Simulation summary

When ordered SrS0.5Te0.5 [R-3m, #166] is calculated with HSE06, the computed Eg^dir is 3.116 eV. We ran Stillinger-Weber (force field) on 8H-ZnS and found that its mean atomic volume is 20 Å^3/atom. Measurements on it find a volume of 19.71 Å³/atom (8-layer polytype, diffraction). We ran HSE06+D3(BJ) on Eu2CuZn [R3m, #160] and found that its magnetic moment per atom is 3.8 μ_B/atom. When Pb2CdSnTe4 [R3m, #160] is calculated with PBEsol (remark: doubtful: the gap is so narrow that the bands may be crossed or inverted), the computed Eg^dir is 0.470 eV. We ran PBEsol on Ca4P2ClBr [P2/m] and found that its static εr is 14. When Sc2Te3 [Immm, #71] is calculated with PET-OMAD-S (machine-learned potential), the modulus of rigidity (Hill average) is 27.14 GPa, the polycrystalline Young's modulus (Hill) is 64.17 GPa, the νH is 0.182, the vL (polycrystal) is 3.573 km s⁻¹, the isotropic aggregate VS is 2.227 km s⁻¹ and the Debye temperature from elastic constants is 238.7 K. When Y3RhAl3Ge2 [P-62m, #189] is calculated with PET-OMat-S (machine-learned potential), the formation energy per atom is -0.9 eV atom⁻¹. When TlCdBiCl6 [P312, #149] is calculated with r2SCAN, the computed band gap is 4.0 eV. We ran PBEsol on γ′-TiCo3 (+1.2% isotropic strain within the (110) plane) (remark: without LO-TO splitting) and found that its highest Γ-point phonon frequency is 292 1/cm. We ran r2SCAN on Ni2STe [P-4m2] (on the lattice of Cu2STe) and found that its computed band gap is 0.0 eV. We ran MEAM (force field) on AlN [Fm-3m, #225] (-1.5% isotropic strain within the (111) plane) and found that its mean atomic volume is 8 Å^3/atom. In the lab, unstrained AlN (P63mc) shows a volume of 10.43 Å³/atom (diffraction). We ran r²SCAN+rVV10 on B2NAs [P-4m2, #115] (uniaxial [001] strain of +0.8%) and found that its elastic strain energy is 0.755 meV/atom and its σ (uniaxial, tension positive) is 3.380 GPa. We ran LDA on GaAl2AsBi2 [P3m1] (remark: doubtful: it includes the strain energy of another functional's geometry) and found that its formation energy per atom is -0.1 eV atom⁻¹. We ran HSE06 on Si2GeAl [Cm] and found that its formation energy per atom is 0.3 eV atom⁻¹. We ran PBEsol on AgNiAu3Sn [R3m] and found that its formation energy per atom is 0.1 eV atom⁻¹. We ran PBEsol on LuZnPO [R-3m, #166] (uniaxial [1-100] strain of -0.8%) and found that its lowest ω_opt(Γ) (< 0 if imaginary) is 80.15 1/cm. We ran WC on ordered Cs0.5Rb0.5HCl2 [I422, #97] and found that its elastic modulus C33 is 18.76 GPa, its elastic modulus C44 is 5.12 GPa, its νH is 0.294, its vL (polycrystal) is 2.731 km s⁻¹, its isotropic aggregate VS is 1.476 km s⁻¹ and its Debye temperature from elastic constants is 161.4 K. When KMg4As3 [R-3m, #166] (at the lattice parameters of KMg4Sb3) is calculated with HSE06, the computed band gap is 0.9 eV. When ordered Sc0.25Al0.75N [P3m1, #156] is calculated with PBEsol, the mean atomic volume is 11 Å^3/atom. We ran r2SCAN on ordered In0.2Ga0.2Al0.6N [R3m, #160] and found that its formation energy per atom is -1.1 eV atom⁻¹. When ScInSe2O6F2 [Pm, #6] is calculated with optB88-vdW (remark: doubtful), the hole effective mass (harmonic mean over directions) is 1.905 m0. When ordered AlAs0.25P0.75 [P3m1, #156] is calculated with PBEsol (remark: without LO-TO splitting), the highest Γ-point phonon frequency is 451 1/cm. We ran HSE06 on ordered Sn0.25Ge1.75C [P3m1, #156] (uniaxial [11-20] strain of -0.5%) and found that its average DOS within approximately ±0.4 eV of the Fermi level is 0.114 states/eV per atom, its elastic strain energy is 0.230 meV/atom and its σ (uniaxial, tension positive) is -0.951 GPa. When Nb2PbC [P6_3/mmc, #194] is calculated with PBEsol, the elastic modulus C33 is 238.8 GPa, the elastic modulus C44 is 85.12 GPa, the νH is 0.287, the vL (polycrystal) is 5.075 km s⁻¹, the isotropic aggregate VS is 2.772 km s⁻¹ and the Debye temperature from elastic constants is 364.2 K.